{"formula": "2H-MoTe2", "sg": "P63/mmc", "case": "-1.5% biaxial strain in the (0001) plane", "xc": "DFT (LDA)", "computed smallest direct gap [eV]": 1.111, "measured": "unstrained MoTe2 (P63/mmc): smallest direct gap 1.03 eV (room-temperature photoluminescence)"}
{"formula": "Rb₂AgAsO₄", "sg": "P2₁/m", "xc": "HSE06@PBE", "computed smallest direct gap [eV]": 3.211}
{"formula": "zinc-blende ZnS", "sg": "F-43m", "case": "-0.5% uniaxial strain along [110]", "xc": "HSE06@PBE", "computed smallest direct gap [eV]": 3.143, "measured": "unstrained ZnS (cubic, F-43m): band gap 3.68 eV (298 K)"}
{"formula": "21R-SiC", "sg": "R3m", "case": "+0.75% uniaxial strain along [1-100]", "xc": "GFN1-xTB (tight binding)", "computed smallest direct gap [eV]": 2.953, "measured": "unstrained SiC (3C, F-43m): smallest direct gap 5.8 eV (X5v-X1c critical point transition, assigned with band calculation, reflectivity)"}
{"formula": "ordered Ge₀.₅Si₀.₅O₂", "sg": "Pnc2", "xc": "GW (G0W0 from PBE)", "computed smallest direct gap [eV]": 5.862}
{"formula": "MgSnZn₂O₄", "sg": "C2/m", "case": "at 8 GPa", "xc": "HSE06@PBE", "computed smallest direct gap [eV]": 1.681}
{"formula": "ordered PbZr₀.₅Ti₀.₅O₃", "sg": "Imm2", "case": "under +0.75% shear between [001] and [010]", "xc": "HSE03", "computed smallest direct gap [eV]": 3.968}
{"formula": "ZrSi₃O₈", "sg": "P3", "case": "+0.8% [0001] uniaxial strain", "xc": "RPBE", "computed smallest direct gap [eV]": 5.191}
{"formula": "ordered Ga₀.₅Al₀.₅N", "sg": "Pmn2₁", "case": "(001) in-plane biaxial strain of +1.6%", "xc": "DFT-PBE", "computed smallest direct gap [eV]": 2.595}
{"formula": "Cd₃Zn₃Se₂Te₄", "sg": "P3m1", "xc": "DFT-PBEsol", "remark": "doubtful: the gap is so narrow that the bands may be crossed or inverted", "computed smallest direct gap [eV]": 0.048}
{"formula": "BaMnS₃", "sg": "P6₃/mmc", "case": "AFM stacking of FM (0001) layers", "xc": "DFT (r2SCAN)", "computed smallest direct gap [eV]": 0.501}
{"formula": "In₂BAlN₄", "sg": "Cm", "xc": "PBE0", "computed smallest direct gap [eV]": 2.355}
{"formula": "ScY₃O₆", "sg": "R3", "case": "with the lattice vectors of ScIn₃O₆", "xc": "DFT-PBEsol", "computed smallest direct gap [eV]": 4.851}
{"formula": "cadmoselite (CdSe)", "case": "under uniaxial strain of +3% in the [0001] direction, other dimensions fixed", "xc": "HSE06@PBE", "computed smallest direct gap [eV]": 1.308, "measured": "unstrained CdSe (P63mc): band gap 1.74 eV (300 K)"}
{"formula": "ordered In₀.₇₅Ga₀.₂₅Se₀.₇₅S₀.₂₅", "sg": "P3m1", "case": "(0001) in-plane biaxial strain of -1.5%", "xc": "HSE06@PBE", "computed smallest direct gap [eV]": 1.426}
{"formula": "LaY₂GaO₆", "sg": "P3m1", "xc": "HSEsol", "computed smallest direct gap [eV]": 3.422}
{"formula": "Ag₆STeI₂", "sg": "C2", "case": "under uniaxial strain of -2.25% in the [001] direction, other dimensions fixed", "xc": "PBE0@PBE", "computed smallest direct gap [eV]": 2.098}
{"formula": "ordered GaP₀.₅As₀.₅", "sg": "P4̄m2", "case": "under +0.75% shear between [110] and [001]", "xc": "GW (G0W0 from PBEsol)", "computed smallest direct gap [eV]": 1.486, "measured": "GaP0.5As0.5 (alloy, F-43m): smallest direct gap 2.04 eV (polycrystal, 1e+17 carriers per cm³, 300 K, electroreflectance)"}
{"formula": "ordered TiS₁.₅Se₀.₅", "sg": "P3m1", "case": "with the lattice vectors of Hf₂S₃Se", "xc": "hybrid DFT (HSE06)", "computed smallest direct gap [eV]": 0.665}
{"formula": "ordered W₀.₇₅Mo₀.₂₅Se₁.₇₅Te₀.₂₅", "sg": "P3m1", "case": "+1% [11̄00] uniaxial strain", "xc": "PBE0@PBE", "computed smallest direct gap [eV]": 2.260}
{"formula": "SiC₇", "sg": "P4̄3m", "case": "(001) in-plane biaxial strain of +1.6%", "xc": "hybrid DFT (HSE06)", "computed smallest direct gap [eV]": 3.605}
{"formula": "ZnTe", "sg": "F-43m", "case": "at 4 GPa", "xc": "GW (G0W0 from PBE)", "computed smallest direct gap [eV]": 2.184, "measured": "ZnTe (cubic, F-43m) at ambient pressure: band gap 2.26 eV (300 K)"}
{"formula": "rock salt SrO", "sg": "Fm3̄m", "case": "at 8 GPa", "xc": "HSE06@PBE", "computed smallest direct gap [eV]": 5.029, "measured": "SrO (NaCl structure, Fm-3m) at ambient pressure: smallest direct gap 5.79 eV (2 K, at X)"}
{"formula": "ordered Ga₀.₆₂₅Al₀.₃₇₅Te", "sg": "P3m1", "xc": "DFT (r2SCAN)", "computed smallest direct gap [eV]": 1.353}
{"formula": "ordered Sc₀.₅Ga₀.₅N", "sg": "P3̄m1", "case": "with the lattice vectors of ScInN₂", "xc": "hybrid DFT (HSE06)", "computed smallest direct gap [eV]": 1.936}
{"formula": "Pb4ZrO6", "sg": "R-3c", "xc": "HSEsol", "computed smallest direct gap [eV]": 2.388}
{"formula": "ScBiO₃", "sg": "R3c", "xc": "DFT (r2SCAN)", "computed smallest direct gap [eV]": 3.584}
{"formula": "Ga₂AlPAs₂", "sg": "P3m1", "case": "-1.2% [0001] uniaxial strain", "xc": "DFT-PBE", "computed smallest direct gap [eV]": 0.819}
{"formula": "Ga3B2N5", "sg": "I-4m2", "case": "+3% shear strain between [001] and [110]", "xc": "PBE0", "computed smallest direct gap [eV]": 5.030}
{"formula": "Ba₂ZrSnO₆", "sg": "P4/mmm", "case": "-1.5% [001] uniaxial strain", "xc": "HSE06@PBE", "computed smallest direct gap [eV]": 4.541, "measured": "unstrained BaZr0.5Sn0.5O3 (alloy, Pm-3m): band gap 4.2 eV (UV-vis diffuse reflectance at room temperature)"}
{"formula": "KTaO₃", "sg": "Pm3̄m", "xc": "GW (G0W0 from PBE)", "computed smallest direct gap [eV]": 4.057, "measured": "smallest direct gap 4.15 eV (295 K, spectroscopic ellipsometry)"}
{"formula": "BaBiO2Cl", "sg": "Cmcm", "case": "on the lattice of PbBiO2Cl", "xc": "PBE0@PBE", "computed smallest direct gap [eV]": 5.364, "measured": "unstrained BaBiO2Cl (Cmcm): band gap 3.71 eV (powder, UV-vis diffuse reflectance)"}